Calculated properties

ZnCd3S4 (Pm-3m); LDA; calculated band gap 0.00 eV
Mo2WTiSi4 (Pmm2); MACE-MPA-0 (machine-learned potential) (remark: doubtful: it relaxed to a cell whose proportions differ from the given one's by over 8%); bulk modulus 166 GPa
Au2GeSSe2 (Imm2); r2SCAN; volume 24.2 Å³/atom
Ca2SnGeSe4 (P2/m), -0.75% biaxial strain in the (001) plane; r2SCAN; lowest optical phonon at the zone centre (negative if imaginary) -49.10 cm⁻¹
Ga2Al3P3As2 (Imm2); PET-OMAD-S (machine-learned potential); elastic Debye temperature 398.4 K
VMo3Cu4Al4 (I4mm), 16 GPa; MACE-MPA-0 (machine-learned potential); volume 12.9 Å³/atom
Cu2ZnCdV2O8 (C2/m), +1.5% (001) biaxial strain; r2SCAN; longest distance from Zn to its first shell of neighbours 2.128 Å; strain normal to the (001) plane -1.155 %
HfSnGe2O8 (Cmmm); HSE06+BSE; refractive index at 589 nm with excitons 2.052
In4NPAs2 (I-4); r2SCAN; formation energy -0.24 eV/atom
cadmium diarsenide (CdAs2) (I4122), uniaxially strained by -2.25% along [110], zero transverse strain; LDA; lowest optical phonon at the zone centre (negative if imaginary) 47.26 cm⁻¹
hcp gallium; PBEsol; density of states within about 0.2 eV of the Fermi level 0.386 states/eV per atom; mean Fermi velocity 16.06 10⁵ m/s; Drude plasma energy (mean over directions) 12.70 eV; Drude plasma energy (in the basal plane) 12.64 eV; Drude plasma energy (along c) 12.82 eV; resistivity times mean free path, ρλ (mean over directions) 5.180 10⁻¹⁶ Ω m²
Pb4Ge2SeTe5 (P3m1); HSE06; calculated smallest direct gap 0.881 eV
Sc2Hf2O5Se2 (I4/mmm); HSE06; calculated band gap 2.31 eV
delta-AuSn (P63/mmc); HSE06; density of states within about 0.2 eV of the Fermi level 0.316 states/eV per atom; mean Fermi velocity 11.59 10⁵ m/s
MgZnSe2 (Pmn21); SCAN+rVV10; volume 22.2 Å³/atom
Cu2TeCl6 (R-3); LDA; lowest optical phonon at the zone centre (negative if imaginary) 55.97 cm⁻¹
inverse perovskite La3InO, [110] axis strained uniaxially by +2.25%; HSE06 (remark: without LO-TO splitting); highest zone-center phonon 341 cm-1
HfIrCu (Cmcm); PET-OMAD-S (machine-learned potential) (remark: without LO-TO splitting); highest zone-center phonon 239 cm-1
zirconium ditelluride (ZrTe2) (Fd-3m), constrained to the TiTe2 lattice; r2SCAN; density of states within about 0.4 eV of the Fermi level 0.233 states/eV per atom
Nb6Cu3Ag (Amm2), -1.5% (010) biaxial strain; PET-OMat-S (machine-learned potential); volume 16.3 Å³/atom
Ir2Ni (P-3m1); HSE06; magnetic moment 0.35 μB/atom
Sr3Cr2O6 (I4/mmm); PBEsol+DMFT; calculated band gap 1.06 eV
tin dioxide (SnO2) (Ibam), 6 GPa; PBEsol+D3(BJ) (remark: without LO-TO splitting); highest zone-center phonon 677 cm-1 [experiment: SnO2 (rutile, P42/mnm) at ambient pressure: highest zone-centre phonon = 779.2 cm⁻¹ (powder, Raman)]
VIrPd (P63/mmc); r2SCAN; formation energy -0.20 eV/atom
α-tin; MS0; density of states within about 0.4 eV of the Fermi level 0.083 states/eV per atom
GaAl2As2Sb (Pm); PBEsol (remark: doubtful); static dielectric constant 13.7
Cs2BaZn2Se3S (Cm); PBEsol; static dielectric constant 10.8
La2InTe (P4/mmm); HISS; volume 34.8 Å³/atom
K3AuC4N4 (R3c); PBEsol (remark: without LO-TO splitting); highest zone-center phonon 2098 cm-1
Mg2ScPd2 (C2/m); MS-B86bl; density of states within about 0.2 eV of the Fermi level 0.487 states/eV per atom
TlHSe (I4mm), constrained to the CsHSe lattice; r2SCAN+rVV10; mean distance to the nearest neighbour 1.999 Å; mean distance from the Tl site to its 10 nearest neighbours 3.641 Å
GeAs4STe6 (P-3m1); BEEF-vdW; calculated smallest direct gap 0.479 eV